Relaxed structures from a DFT study of Sc on Ti's site in TiO2 (I41/amd)

They can include metastable forms and reference structures, such as a clean host or a free molecule. Learned potentials proposed many of the starting structures, and made any amorphous part.

A periodic cell (O48ScTi23, charge +1), relaxed in r2SCAN with forces of up to 0.24 eV/Å left:
72
Lattice="0 0 9.58 -7.5551 7.5551 0 -9.4438 -1.8888 4.79" pbc="T T T"
Ti -3.804 2.804 1.229
Ti -7.528 6.623 1.183
O -5.679 2.869 1.644
O -9.428 6.653 1.573
O -7.532 2.745 3.202
O -3.8 2.822 3.244
O -7.544 6.621 3.151
O -11.338 6.68 3.17
Ti -9.45 6.706 3.539
Ti -5.672 -0.945 3.6
Ti -9.291 3.064 3.581
Ti -5.614 2.821 3.653
O -10.124 1.267 3.763
O -9.575 4.83 3.94
O -5.661 0.943 4.026
O -1.905 0.974 3.985
O -13.114 4.695 3.987
O -5.684 4.732 4.031
O -9.434 -0.941 5.392
O -9.268 2.982 5.503
O -9.405 6.641 5.548
O -5.655 -0.961 5.576
O -13.249 2.825 5.603
O -5.607 2.851 5.619
Ti -5.658 0.929 6.003
Sc -9.483 1.021 5.971
Ti -1.903 0.952 5.995
Ti -13.198 4.711 5.972
Ti -9.438 4.792 6.001
Ti -5.632 4.75 5.994
O -7.489 0.95 6.424
O -3.766 0.959 6.399
O -11.315 4.733 6.401
O -15.098 4.757 6.385
O -7.5 4.783 6.408
O -11.426 0.997 6.457
O -9.445 0.949 8.045
O -5.645 0.883 8.004
O -1.902 0.853 7.956
O -13.216 4.693 7.973
O -9.438 4.694 7.968
O -5.649 4.696 8.011
Ti -11.314 0.945 8.377
Ti -7.56 0.893 8.351
Ti -3.797 0.934 8.39
Ti -7.59 4.626 8.371
Ti -15.105 4.72 8.38
Ti -11.363 4.758 8.394
O -7.521 6.544 8.709
O -7.55 -0.958 8.798
O -11.326 2.84 8.813
O -7.509 2.802 8.787
O -3.829 2.801 8.822
O -11.328 6.597 8.792
O -7.532 4.737 10.342
O -11.296 0.939 10.383
O -7.561 0.95 10.384
O -3.795 0.933 10.382
O -15.045 4.723 10.386
O -11.336 4.727 10.385
Ti -11.257 2.805 10.702
Ti -7.552 -0.922 10.789
Ti -7.514 2.813 10.758
Ti -11.346 6.604 10.79
O -9.437 -0.97 11.142
O -5.673 -0.95 11.2
O -9.421 2.979 11.178
O -13.086 2.872 11.323
O -7.579 -0.863 12.783
O -11.129 2.292 12.914
Ti -9.48 -1.154 13.1
Ti -13.328 2.778 13.227

A periodic cell (O48ScTi23, charge +1), relaxed in r2SCAN with forces of up to 0.46 eV/Å left:
72
Lattice="0 0 9.58 -7.5551 7.5551 0 -9.4438 -1.8888 4.79" pbc="T T T"
Ti -3.791 2.853 1.223
Ti -7.727 6.446 1.178
O -5.687 2.807 1.633
O -9.485 6.741 1.579
O -7.59 2.799 3.209
O -3.809 2.835 3.222
O -7.569 6.525 3.154
O -11.331 6.59 3.159
Ti -5.645 -0.915 3.593
Ti -9.468 2.768 3.612
Ti -5.663 2.834 3.594
Ti -9.482 6.6 3.632
O -9.468 0.796 3.981
O -5.709 0.947 4.008
O -1.9 0.935 4.014
O -13.196 4.733 3.98
O -9.467 4.705 3.966
O -5.704 4.722 3.994
O -9.457 2.849 5.537
O -5.572 -0.908 5.564
O -5.626 2.847 5.594
O -13.35 2.872 5.599
O -9.47 6.602 5.568
O -8.732 -1.207 5.725
Ti -9.408 4.697 5.946
Ti -13.101 4.772 5.937
Sc -9.404 0.911 6.032
Ti -5.649 0.957 6.018
Ti -1.935 0.963 5.99
Ti -5.632 4.687 5.98
O -15.322 5.299 6.189
O -11.394 0.864 6.441
O -3.765 0.994 6.406
O -11.336 4.707 6.357
O -7.565 4.727 6.396
O -7.457 1.048 6.484
O -13.367 4.7 7.83
O -5.62 0.932 8.023
O -1.88 0.889 7.979
O -9.49 4.664 7.956
O -5.686 4.729 7.971
O -9.439 0.946 8.116
Ti -7.567 4.689 8.347
Ti -11.326 0.932 8.386
Ti -7.543 0.975 8.394
Ti -3.766 0.963 8.41
Ti -11.348 4.693 8.382
Ti -15.186 4.745 8.469
O -7.562 -0.929 8.798
O -11.416 2.833 8.784
O -7.561 2.842 8.819
O -3.75 2.854 8.812
O -11.364 6.589 8.766
O -7.695 6.577 8.802
O -15.126 4.728 10.348
O -11.331 4.722 10.344
O -11.339 0.949 10.399
O -7.54 0.942 10.42
O -3.821 0.952 10.366
O -7.479 4.681 10.398
Ti -11.374 6.623 10.728
Ti -7.51 -0.922 10.76
Ti -11.332 2.824 10.788
Ti -7.567 2.779 10.83
O -9.434 -0.962 11.16
O -5.658 -0.927 11.16
O -9.462 2.84 11.177
O -13.236 2.877 11.192
O -7.518 -1.04 12.727
O -11.348 2.801 12.769
Ti -9.407 -1.01 13.025
Ti -13.242 2.84 13.191

A periodic cell (O96ScTi47, charge +1), relaxed in r2SCAN:
144
Lattice="0 -7.5551 9.58 0 7.5551 9.58 -11.3326 -7.5551 0" pbc="T T T"
O -3.751 -2.861 0.793
Ti -11.315 -8.474 1.182
Ti -7.538 -4.724 1.222
O -5.639 -4.728 1.624
O -1.866 -0.928 1.593
O -11.317 -8.471 3.154
O -7.511 -4.696 3.223
O -3.753 -4.731 3.185
O -3.754 -0.963 3.189
Ti -9.425 -8.471 3.582
Ti -9.439 -4.714 3.578
Ti -5.649 -4.729 3.605
Ti -5.647 -0.952 3.603
Ti -1.874 -0.922 3.587
O -9.424 -6.597 3.993
O -5.658 -6.615 4.002
O -5.601 -2.837 4.036
O -1.85 -2.848 3.997
O -1.89 0.935 3.998
O -9.413 -8.481 5.567
O -1.855 -4.751 5.556
O -9.407 -4.711 5.59
O -5.606 -4.718 5.608
O -5.619 -0.964 5.605
O -1.89 -0.953 5.58
O -1.921 2.824 5.596
Ti -9.404 -10.377 5.936
Ti -1.815 -2.872 5.888
Ti -9.432 -6.591 5.976
Ti -5.673 -6.621 5.981
Ti -9.41 -2.831 5.963
Ti -5.614 -2.837 5.995
Ti -5.674 0.928 6.008
Ti -1.904 0.939 5.985
O -11.318 -10.262 6.384
O -11.331 -6.592 6.371
O -7.55 -6.593 6.393
O -3.79 -6.612 6.388
O -11.322 -2.849 6.367
O -7.502 -2.827 6.398
O -3.789 0.918 6.397
O -3.644 -2.829 6.53
O -1.923 -6.707 7.944
O -9.405 -10.471 7.972
O -5.677 -6.662 7.973
O -9.448 -6.617 7.968
O -9.434 -2.859 7.955
O -5.653 -2.825 8.02
O -5.67 0.88 7.996
O -1.897 1.015 7.957
O -1.884 4.706 7.967
O -1.68 -3.391 8.126
Ti -0.009 1.009 8.339
Ti -0.003 4.669 8.328
Ti -7.494 -10.393 8.4
Ti -11.167 -10.175 8.371
Ti -3.808 -6.656 8.387
Ti -7.562 -6.617 8.385
Ti -7.595 -2.834 8.386
Ti -3.777 0.903 8.382
Ti -7.578 0.96 8.387
Ti -3.88 -2.917 8.451
O -0.683 -4.411 8.552
O -11.295 -0.991 8.699
O -0.142 -0.852 8.733
O -7.58 -8.506 8.793
O -3.787 -8.534 8.799
O -3.839 -4.782 8.822
O -11.325 -4.703 8.78
O -7.548 -4.723 8.784
O -3.616 -1.009 8.78
O -7.619 -0.937 8.774
O -3.799 2.806 8.786
O -0.007 -6.595 10.181
O -11.131 -10.255 10.291
O -11.302 -6.574 10.349
O -11.323 -2.802 10.339
O -7.539 -10.384 10.376
O -7.529 -6.609 10.366
O -3.786 -6.648 10.383
O -3.817 -2.871 10.402
O -7.548 -2.829 10.361
O -7.527 0.944 10.368
O -3.778 0.909 10.36
Ti -7.537 -8.498 10.785
Ti -3.766 -8.531 10.784
Ti -11.313 -8.434 10.808
Ti -3.809 -4.779 10.828
Ti -11.321 -4.691 10.788
Ti -7.549 -4.724 10.774
Sc -0.035 -4.647 10.794
Ti -3.757 -0.975 10.772
Ti -7.538 -0.938 10.765
Ti -3.778 2.807 10.769
O -9.369 -12.298 11.225
O -5.65 -8.515 11.2
O -9.413 -8.417 11.203
O -9.438 -4.701 11.176
O -5.691 -4.737 11.214
O -5.655 -0.953 11.167
O -1.869 -0.981 11.182
O -9.44 -0.905 11.166
O -1.877 2.817 11.168
O -1.982 -4.702 11.255
O -7.545 -0.943 12.749
O -11.32 -8.495 12.761
O -7.532 -8.53 12.78
O -3.823 -4.768 12.824
O -11.325 -4.723 12.752
O -7.57 -4.723 12.773
O -3.771 -0.96 12.755
O -0.004 -4.704 12.857
Ti -1.885 2.78 13.145
Ti -9.415 -8.487 13.178
Ti -9.435 -4.721 13.163
Ti -5.681 -4.74 13.204
Ti -1.894 -4.731 13.182
Ti -5.657 -0.951 13.163
Ti -1.887 -0.974 13.165
O -9.423 -10.372 13.577
O -9.432 -6.599 13.584
O -5.696 -6.635 13.604
O -9.441 -2.817 13.564
O -5.675 -2.839 13.584
O -1.908 -2.843 13.579
O -1.897 0.919 13.552
O -1.901 -0.963 15.147
O -9.428 -8.488 15.174
O -9.469 -4.703 15.152
O -5.684 -4.734 15.187
O -5.659 -0.949 15.151
Ti -1.921 0.913 15.544
Ti -9.455 -6.593 15.564
Ti -1.895 -2.854 15.555
Ti -5.654 -2.835 15.554
O -0.019 0.906 15.918
O -7.571 -6.623 15.992
O -7.547 -2.813 15.973
O -3.778 -2.84 15.975
O -9.497 -6.452 17.559
O -5.654 -2.831 17.556
Ti -0.053 0.762 17.884
Ti -3.764 -2.864 17.966
O -7.504 -4.72 18.379

A periodic cell (O48ScTi23, charge +2, atomic moments summing to 0.9 μB), relaxed in r2SCAN with forces of up to 0.16 eV/Å left:
72
Lattice="0 0 9.58 -7.5551 7.5551 0 -9.4438 -1.8888 4.79" pbc="T T T"
Ti -3.792 2.821 1.231
Ti -7.534 6.59 1.184
O -5.677 2.846 1.641
O -9.416 6.688 1.583
O -7.537 6.623 3.148
O -7.522 2.734 3.205
O -3.789 2.807 3.242
O -11.316 6.671 3.173
Ti -9.249 3.113 3.536
Ti -9.433 6.741 3.545
Ti -5.642 -0.943 3.598
Ti -5.592 2.803 3.65
O -10.537 1.473 3.84
O -9.507 4.837 3.913
O -5.654 0.931 4.03
O -1.877 0.987 4.005
O -13.134 4.696 3.985
O -5.676 4.715 4.013
O -9.424 -0.937 5.353
O -9.299 2.899 5.423
O -5.631 -0.96 5.575
O -13.286 2.833 5.611
O -5.586 2.836 5.615
O -9.413 6.625 5.559
Ti -5.625 0.924 6.019
Ti -1.873 0.973 6
Ti -13.205 4.725 5.975
Ti -5.649 4.728 5.976
Ti -9.443 4.771 5.972
Sc -9.438 0.966 6.059
O -3.733 0.929 6.42
O -11.315 4.707 6.375
O -7.53 4.716 6.378
O -15.105 4.752 6.378
O -7.457 0.921 6.456
O -11.405 1.004 6.473
O -9.451 4.644 7.932
O -5.605 0.898 8.025
O -1.826 0.999 7.975
O -13.208 4.726 7.965
O -5.708 4.682 7.989
O -9.424 0.939 8.084
Ti -7.507 0.869 8.376
Ti -11.306 0.957 8.383
Ti -3.751 0.969 8.396
Ti -7.619 4.574 8.36
Ti -15.1 4.703 8.375
Ti -11.351 4.794 8.366
O -7.547 6.475 8.712
O -7.522 -0.976 8.8
O -7.506 2.772 8.803
O -3.805 2.831 8.818
O -11.357 2.856 8.787
O -11.247 6.622 8.776
O -7.538 0.926 10.4
O -3.781 0.949 10.382
O -11.326 0.963 10.403
O -15.061 4.703 10.376
O -11.308 4.749 10.362
O -7.58 4.706 10.357
Ti -11.317 2.853 10.641
Ti -7.524 -0.953 10.779
Ti -7.512 2.782 10.762
Ti -11.326 6.631 10.784
O -9.415 -0.987 11.134
O -5.648 -0.96 11.193
O -9.468 2.882 11.204
O -13.119 2.882 11.316
O -7.555 -0.897 12.777
O -11.273 2.527 13.005
Ti -9.415 -1.251 13.087
Ti -13.41 2.814 13.245

A periodic cell (O48ScTi23, charge +1), relaxed in HSE06 with forces of up to 0.13 eV/Å left:
72
Lattice="0 0 9.58 -7.5551 7.5551 0 -9.4438 -1.8888 4.79" pbc="T T T"
Ti -3.799 2.803 1.224
Ti -7.527 6.613 1.184
O -5.676 2.844 1.644
O -9.423 6.657 1.588
O -7.54 6.633 3.135
O -7.526 2.776 3.192
O -3.805 2.821 3.234
O -11.34 6.673 3.159
Ti -9.451 6.718 3.537
Ti -5.673 -0.946 3.601
Ti -9.278 3.088 3.578
Ti -5.603 2.818 3.651
O -10.14 1.332 3.757
O -9.544 4.849 3.945
O -5.675 0.94 4.037
O -1.902 0.979 3.996
O -13.138 4.696 4.005
O -5.673 4.735 4.039
O -9.432 -0.943 5.366
O -9.273 2.994 5.5
O -9.419 6.645 5.543
O -5.652 -0.96 5.566
O -13.258 2.824 5.595
O -5.612 2.853 5.602
Ti -5.658 0.93 6.004
Sc -9.486 1.022 5.966
Ti -1.902 0.95 6.003
Ti -13.198 4.712 5.969
Ti -9.445 4.791 6.001
Ti -5.644 4.751 5.988
O -7.485 0.946 6.441
O -3.767 0.962 6.411
O -11.318 4.731 6.411
O -15.101 4.755 6.396
O -7.498 4.781 6.419
O -11.427 0.99 6.472
O -1.893 0.85 7.946
O -9.445 0.949 8.03
O -5.641 0.896 7.997
O -13.215 4.7 7.964
O -9.44 4.69 7.954
O -5.653 4.673 8.001
Ti -11.306 0.945 8.38
Ti -7.564 0.886 8.353
Ti -3.8 0.935 8.389
Ti -7.603 4.606 8.368
Ti -15.102 4.72 8.38
Ti -11.369 4.765 8.397
O -7.522 6.518 8.713
O -7.544 -0.957 8.808
O -11.328 2.839 8.833
O -7.523 2.796 8.802
O -3.811 2.802 8.831
O -11.329 6.596 8.798
O -7.529 4.732 10.333
O -11.3 0.942 10.377
O -7.562 0.945 10.378
O -3.79 0.931 10.368
O -15.05 4.719 10.372
O -11.333 4.737 10.37
Ti -11.258 2.807 10.703
Ti -7.549 -0.926 10.792
Ti -7.513 2.805 10.765
Ti -11.343 6.606 10.792
O -9.434 -0.975 11.153
O -5.671 -0.945 11.209
O -9.422 2.967 11.177
O -13.082 2.874 11.342
O -7.575 -0.896 12.766
O -11.106 2.337 12.939
Ti -9.474 -1.208 13.099
Ti -13.352 2.777 13.228

A periodic cell (O48ScTi23, charge +1), relaxed in DD-RSH-CAM with forces of up to 0.18 eV/Å left:
72
Lattice="0 0 9.58 -7.5551 7.5551 0 -9.4438 -1.8888 4.79" pbc="T T T"
Ti -3.798 2.804 1.226
Ti -7.528 6.608 1.185
O -5.675 2.829 1.649
O -9.423 6.655 1.6
O -7.539 6.643 3.124
O -7.523 2.799 3.181
O -3.807 2.823 3.224
O -11.34 6.663 3.151
Ti -9.45 6.72 3.541
Ti -5.672 -0.947 3.601
Ti -5.603 2.818 3.646
Ti -9.276 3.099 3.576
O -10.139 1.362 3.753
O -5.683 0.939 4.045
O -1.903 0.982 4.008
O -13.156 4.694 4.02
O -5.667 4.735 4.047
O -9.517 4.861 3.954
O -9.429 -0.948 5.347
O -9.285 3.001 5.491
O -9.428 6.649 5.539
O -5.65 -0.96 5.556
O -13.26 2.822 5.588
O -5.615 2.852 5.588
Ti -5.656 0.93 6.007
Sc -9.487 1.021 5.967
Ti -1.901 0.953 6.002
Ti -13.2 4.714 5.973
Ti -5.651 4.747 5.986
Ti -9.446 4.794 6.001
O -3.766 0.964 6.422
O -15.102 4.748 6.406
O -11.32 4.732 6.42
O -7.501 4.777 6.425
O -7.481 0.947 6.454
O -11.429 0.983 6.482
O -1.888 0.854 7.937
O -9.44 4.689 7.942
O -9.445 0.948 8.023
O -5.638 0.903 7.99
O -13.216 4.706 7.955
O -5.658 4.665 7.987
Ti -11.306 0.945 8.382
Ti -7.565 0.888 8.358
Ti -3.8 0.931 8.39
Ti -7.601 4.605 8.368
Ti -15.1 4.722 8.38
Ti -11.365 4.762 8.395
O -7.532 6.503 8.726
O -7.541 -0.957 8.817
O -11.329 2.839 8.842
O -7.531 2.795 8.814
O -3.808 2.804 8.84
O -11.329 6.597 8.806
O -7.525 4.727 10.329
O -11.3 0.944 10.368
O -7.561 0.941 10.371
O -3.786 0.929 10.357
O -15.055 4.715 10.361
O -11.329 4.737 10.357
Ti -11.259 2.809 10.705
Ti -7.545 -0.93 10.788
Ti -7.513 2.804 10.766
Ti -11.342 6.609 10.79
O -9.434 -0.981 11.161
O -5.669 -0.943 11.218
O -9.421 2.962 11.184
O -13.076 2.873 11.356
O -7.575 -0.919 12.75
O -11.098 2.365 12.939
Ti -9.472 -1.228 13.093
Ti -13.359 2.775 13.233
